Calculated properties

When wurtzite CdTe in P63mc is calculated with PBEsol, the Voigt–Reuss–Hill shear modulus is 13.81 GPa, the E<sub>Hill</sub> is 37.32 GPa, the C<sub>11</sub> is 61.06 GPa, the C<sub>12</sub> is 35.04 GPa and the C<sub>13</sub> is 28.21 GPa. Experimentally, CdTe (F-43m) has a shear modulus of 14.2 GPa. Experimentally, CdTe (zincblende, F-43m) has a Young's modulus of 37 GPa.
We ran LDA on CdCl2-type NiCl2 in R-3m (-2% biaxial strain in the (0001) plane) and found that its net magnetization is 0.7 μ_B/atom.
When GaAlP<sub>2</sub> in No. 160 ((11-20) plane strained biaxially by -2.25%) is calculated with PBEsol, the E<sub>strained</sub> − E<sub>unstrained</sub> is 11.67 meV per atom and the mean in-plane stress (negative in compression) is -4.148 GPa.
We ran vdW-DF2 on a 2D sheet of WSeTe (uniaxial strain of +1.5% parallel to the shortest primitive vector) and found that its average DOS within approximately ±0.2 eV of the Fermi level is 0.211 states/eV per atom, its E<sub>strained</sub> − E<sub>unstrained</sub> is 1.279 meV per atom and its uniaxial stress (tension positive) is 0.816 N/m.
We ran RPBE on HfWN<sub>2</sub> in No. 25 and found that its average DOS within approximately ±0.4 eV of the Fermi level is 0.074 states/eV per atom.
We ran PBEsol on FeB-type YPt in No. 62 (+1.2% uniaxial deformation along [001]) and found that its average DOS within approximately ±0.2 eV of the Fermi level is 0.591 states/eV per atom, its E<sub>strained</sub> − E<sub>unstrained</sub> is 0.857 meV per atom and its uniaxial stress σ (positive in tension) is 1.177 GPa.
We ran r²SCAN+SOC on NaCl-type ScP and found that its average DOS within approximately ±0.2 eV of the Fermi level is 0.103 states/eV per atom.
When CaCl2-type CaBr<sub>2</sub> in No. 58 (-1% uniaxial deformation along [010]) is calculated with PBE (remark: doubtful), the hole eff. mass (directional harmonic avg.) is 0.900 m_e.
We ran PET-OMat-S+D3(BJ) (machine-learned potential) on Mo<sub>2</sub>Se<sub>3</sub>Te in No. 156 ((0001) plane strained biaxially by +1.5%) and found that its E<sub>strained</sub> − E<sub>unstrained</sub> is 5.726 meV per atom and its mean in-plane stress (negative in compression) is 2.880 GPa.
When Ga4P3As in Amm2 (at 6 GPa) is calculated with r2SCAN, the electron effective mass is 0.34 m_e.
When HfZrTaO6 in P-3m1 (P-3m1 order with 33% unlike pairs) is calculated with PBE, the V/N is 11 A^3/atom.
When WSnS<sub>4</sub> in No. 187 is calculated with SevenNet-l3i5+D3(BJ) (machine-learned potential), the ΔH<sub>f</sub> is -0.5 eV/atom.
We ran WC on SrPbSn<sub>2</sub>O<sub>6</sub> in No. 25 (remark: doubtful: it includes the strain energy of another functional's geometry) and found that its ΔH<sub>f</sub> is -1.9 eV/atom.
We ran GW (G0W0@LDA) on ScInN<sub>2</sub> in No. 123 (-0.75% uniaxial deformation along [001]) and found that its calculated band gap E<sub>g</sub> is 1.4 eV.
We ran PBE on PbSb<sub>2</sub>O<sub>6</sub> in No. 162 (external pressure of 4.5 GPa) (remark: without LO-TO splitting) and found that its highest-frequency Γ mode without LO–TO splitting is 641 cm-1.
We ran MACE-MPA-0 (machine-learned potential) on MgGeZn<sub>2</sub>O<sub>4</sub> in No. 6 and found that its V/N is 14 A^3/atom.
We ran HSE06 on a 2D sheet of W<sub>2</sub>Se<sub>3</sub>Te (+0.8% equibiaxial in-plane strain) (remark: doubtful) and found that its electron affinity (EA) is 3.4 eV.
When simple cubic Bi is calculated with LDA, the V/N is 33 A^3/atom. Measurements on Bi (R-3m) find a volume of 35.07 Å³/atom (78 K, diffraction).
When Al3InP4 in P-43m is calculated with HSE06@PBE, the calculated minimum direct band gap is 2.414 eV.
When tetragonal Ag2 B2 C1 Tm1 in I4/mmm is calculated with SevenNet-l3i5 (machine-learned potential), the Voigt–Reuss–Hill shear modulus is 21.39 GPa, the E<sub>Hill</sub> is 61.26 GPa, the C<sub>11</sub> is 158.2 GPa, the C<sub>12</sub> is 123.4 GPa, the C<sub>13</sub> is 143.6 GPa and the C<sub>33</sub> is 294.7 GPa.
When MnPtNiIn in No. 216 is calculated with revTPSS, the average DOS within approximately ±0.2 eV of the Fermi level is 0.580 states/eV per atom, the average Fermi velocity is 5.602 10⁵ m/s, the spin polarisation near the Fermi level is -30.01 % and the max. atomic spin moment m<sub>s</sub> is 3.710 μB.
We ran PBE+U on tetragonal Li1 O4 V1 Zn1 in P4_122 and found that its max. atomic spin moment m<sub>s</sub> is 0.000 μB.
We ran WC on Sn<sub>2</sub>GeSi in No. 6 and found that its V/N is 28 A^3/atom.
We ran mBJ on In<sub>2</sub>GaAlS<sub>5</sub>O in No. 8 (-3.6% uniaxial deformation along [010]) and found that its calculated band gap E<sub>g</sub> is 1.5 eV.